First-principles data

crystal	symmetry	case	theory	remark	net magnetic moment [μB/atom]	measured
Fe₇Si	I4/mmm	(100)-oriented surface, 3.9 Å thin film	HSE06	-	2.53	-
Mn₃P	Cmcm	(001)-oriented surface, 3.4 Å thin film	PBEsol	not the ground state	2.14	-
zircon-type EuCrO₄	-	-	PBEsol+SOC	-	1.16	-
CoPtCu₃	Cm	-	r2SCAN+rVV10	-	0.37	-
Co₆Pd₂Ni	C2/m	-	PBEsol	-	1.27	-
VAu₃	P6₃/mmc	(0001)-oriented surface, 9.2 Å thin film	r2SCAN	not the ground state	0.80	-
FeCo₄Ge	C2/m	(110)-oriented surface, 12.6 Å thin film	HSE06	-	1.72	-
SmN	Fm-3m	-	LDA	-	2.50	net moment 0.0175 μB/atom (roughly, with spin and orbital parts nearly cancelling)
Ag₂CrO₂	P-3m1	(10-10)-oriented surface, 7.6 Å thin film	HSE12s	-	0.58	-
NiI₃	R-3	sheet, 2-layer	HSE06+D3(BJ)	-	0.25	-
CrIr5	Amm2	(110) surface, 3.4 Å film	r2SCAN	-	0.34	-
VSe2	P-6m2	-	r2SCAN+D3(BJ)	-	0.33	-
Pt₈Ni	I4/mmm	(001)-oriented surface, 7.7 Å thin film	r2SCAN	-	0.28	-
La₃Co₃Sb	P6₃/m	-	N12	-	0.17	-
Nb₂RuCo₃	P6₃/mmc	(10-10)-oriented surface, 8.2 Å thin film	HSE12	-	1.00	-
U₂Rh₂In	P4/mbm	(100)-oriented surface, 11.3 Å thin film	LDA	-	0.65	-